Computed values

When orthorhombic Ca2TiSnO6 (Pmm2, No. 25) is calculated with PBEsol, the ρ is 4.544 g/cc, the ⟨d_NN⟩ is 2.007 Å, the lattice parameter a is 3.914 Å, the b-axis length is 7.788 Å, the c-axis length is 4.109 Å and the avg. NN distance at the Ca site (12 neighbors) is 2.823 Å. When tetragonal LiAg2Tl (I4/mmm, No. 139) is calculated with PBE, the ρ is 9.239 g/cc, the ⟨d_NN⟩ is 2.997 Å, the lattice parameter a is 4.274 Å, the c-axis length is 8.402 Å and the avg. NN distance at the Ag site (12 neighbors) is 3.005 Å. We ran PBE on WZr3Si4 (Pm) and found that its ρ is 7.067 g/cc, its ⟨d_NN⟩ is 2.568 Å, its lattice parameter a is 5.196 Å, its b-axis length is 3.803 Å, its c-axis length is 6.777 Å and its conventional unit-cell parameter β is 91.28 deg. We ran PBEsol on Sr2HfZrO6 (Amm2) and found that its ρ is 6.430 g/cc, its ⟨d_NN⟩ is 2.158 Å, its lattice parameter a is 8.222 Å, its b-axis length is 5.810 Å, its c-axis length is 5.848 Å and its avg. NN distance at the Zr site (4 neighbors) is 2.050 Å. We ran PBEsol on perovskite KZnF3 (Pm-3m, No. 221) and found that its ρ is 4.012 g/cc, its ⟨d_NN⟩ is 2.197 Å, its lattice parameter a is 4.058 Å and its avg. NN distance at the Zn site (6 neighbors) is 2.029 Å. In experiments on KZnF3 (Pm-3m), the density is 4.02 g/cm³ (perovskite) and a = 4.058 Å (cubic perovskite). We ran PBEsol on cubic LaPt4In (F-43m, No. 216) (ε_biax = -0.5% in the (001) plane) and found that its ρ is 15.49 g/cc, its ⟨d_NN⟩ is 2.831 Å, its shortest bond length from Pt to its first coordination sphere is 2.670 Å, its distance from Pt to its farthest first-shell neighbor is 2.714 Å and its ε_zz (z normal to the (001) plane) is 0.602 %. We ran r2SCAN on orthorhombic HYO2 (Pmn2_1, No. 31) and found that its ρ is 4.373 g/cc, its ⟨d_NN⟩ is 1.478 Å, its lattice parameter a is 3.496 Å, its b-axis length is 4.858 Å, its c-axis length is 5.452 Å and its avg. NN distance at the Y site (6 neighbors) is 2.297 Å. When cubic Laves phase Au2Pb (ε_biax = +1% in the (001) plane) is calculated with PBEsol, the ρ is 15.76 g/cc, the ⟨d_NN⟩ is 2.963 Å, the shortest bond length from Au to its first coordination sphere is 2.809 Å, the distance from Au to its farthest first-shell neighbor is 2.839 Å and the ε_zz (z normal to the (001) plane) is -1.183 %. We ran rVV10 on W2S3Te (P3m1) and found that its ρ is 8.046 g/cc, its ⟨d_NN⟩ is 2.502 Å, its lattice parameter a is 3.302 Å, its c-axis length is 12.93 Å and its avg. NN distance at the W site (6 neighbors) is 2.527 Å. We ran PBE on tetragonal ZnAl2Se4 (I-4, No. 82) and found that its ρ is 4.154 g/cc, its ⟨d_NN⟩ is 2.435 Å, its lattice parameter a is 5.629 Å, its c-axis length is 10.98 Å and its avg. NN distance at the Al site (4 neighbors) is 2.425 Å. When it is measured, the density is 4.37 g/cm³ (direct experimental density, not x-ray) and a = 5.49 Å (experimental value quoted from Landolt-Börnstein). When CsPbCl3 (Pnma) is calculated with LDA, the ρ is 4.908 g/cc, the ⟨d_NN⟩ is 2.902 Å, the lattice parameter a is 8.938 Å, the b-axis length is 4.341 Å, the c-axis length is 15.57 Å and the mean first-shell distance at the Cl site is 2.870 Å. Experimentally, it has a density of 4.24 g/cm³ (orthorhombic, 298 K) and a = 7.914 Å (powder XRD, on the paper's own axes). When hexagonal TaC (P6_3/mmc, No. 194) (starting from the NiAs-type structure) is calculated with LDA, the ρ is 14.16 g/cc, the ⟨d_NN⟩ is 2.249 Å, the lattice parameter a is 3.086 Å, the c-axis length is 5.489 Å and the shortest Ta–X distance (X any atom) is 2.249 Å. In the lab, TaC (fcc, Fm-3m) shows a density of 14.5 g/cm³. When trigonal Sn2W2Se5Te3 (P3m1, No. 156) is calculated with rev-vdW-DF2, the ρ is 7.661 g/cc, the ⟨d_NN⟩ is 2.728 Å, the lattice parameter a is 3.565 Å, the c-axis length is 27.24 Å and the avg. NN distance at the Sn site (6 neighbors) is 2.859 Å. We ran PBEsol on tetragonal Sr2ZrSnO6 (P4/mmm, No. 123) and found that its ρ is 5.811 g/cc, its ⟨d_NN⟩ is 2.205 Å, its lattice parameter a is 4.108 Å, its c-axis length is 8.148 Å and its avg. NN distance at the Sr site (12 neighbors) is 2.897 Å. When orthorhombic AuBiCl4 (Cmmm, No. 65) is calculated with r²SCAN+D3(BJ), the ρ is 5.317 g/cc, the ⟨d_NN⟩ is 2.673 Å, the lattice parameter a is 8.781 Å, the b-axis length is 9.752 Å, the c-axis length is 3.996 Å and the mean first-shell distance at the Cl site is 2.685 Å. We ran PBEsol on trigonal Hg6SSe5 (P3m1, No. 156) and found that its ρ is 7.982 g/cc, its ⟨d_NN⟩ is 2.626 Å, its lattice parameter a is 4.305 Å, its c-axis length is 21.13 Å and its avg. NN distance at the Hg site (4 neighbors) is 2.639 Å. We ran PBEsol on orthorhombic Sr2ZrPbO6 (Pmm2, No. 25) and found that its ρ is 6.443 g/cc, its ⟨d_NN⟩ is 2.166 Å, its lattice parameter a is 4.148 Å, its b-axis length is 8.310 Å, its c-axis length is 4.259 Å and its avg. NN distance at the Pb site (5 neighbors) is 2.108 Å. When cubic Al (Im-3m, No. 229) is calculated with PBEsol, the ρ is 2.699 g/cc, the ⟨d_NN⟩ is 2.783 Å, the lattice parameter a is 3.214 Å and the shortest Al–X distance (X any atom) is 2.783 Å. When Al (fcc, Fm-3m) is measured, the density is 2.7 g/cm³. We ran PBEsol on Ti2MoPt (Fm-3m) and found that its ρ is 10.73 g/cc, its ⟨d_NN⟩ is 2.689 Å, its lattice parameter a is 6.210 Å and its avg. NN distance at the Pt site (8 neighbors) is 2.689 Å. We ran PBEsol on orthorhombic InS (P21/c starting geometry) and found that its ρ is 5.292 g/cc, its ⟨d_NN⟩ is 2.517 Å, its lattice parameter a is 4.361 Å, its b-axis length is 10.70 Å, its c-axis length is 3.950 Å and its shortest In–X distance (X any atom) is 2.517 Å. In experiments on it, the density is 5.18 g/cm³ and a = 4.443, b = 10.642, c = 3.94 Å (diffraction, on the paper's own axes). When NbSiC2 (P3m1) is calculated with PBEsol, the ρ is 4.977 g/cc, the ⟨d_NN⟩ is 1.962 Å, the lattice parameter a is 3.196 Å, the c-axis length is 10.94 Å and the avg. NN distance at the Nb site (4 neighbors) is 2.062 Å. We ran PBEsol on cubic CsRbTeI6 (F-43m, No. 216) and found that its ρ is 4.753 g/cc, its ⟨d_NN⟩ is 3.187 Å, its lattice parameter a is 11.57 Å and its avg. NN distance at the Te site (6 neighbors) is 2.929 Å. We ran PBE on wurtzite ZnTe and found that its ρ is 5.457 g/cc, its ⟨d_NN⟩ is 2.670 Å, its lattice parameter a is 4.352 Å, its c-axis length is 7.161 Å and its avg. NN distance at the Te site (4 neighbors) is 2.672 Å. In experiments on it, a = 4.31, c = 7.09 Å (hexagonal high-temperature form, high-temperature form, above 430 C). In experiments on ZnTe (cubic, F-43m), the density is 5.51 g/cm³ (298 K). When KAgO (P63/mmc) is calculated with PBEsol, the ρ is 4.880 g/cc, the ⟨d_NN⟩ is 2.520 Å, the lattice parameter a is 3.868 Å, the c-axis length is 8.562 Å and the avg. NN distance at the Ag site (3 neighbors) is 2.233 Å. Experimentally, KAgO (tetragonal, I-4) has a density of 4.01 g/cm³ (directly measured density).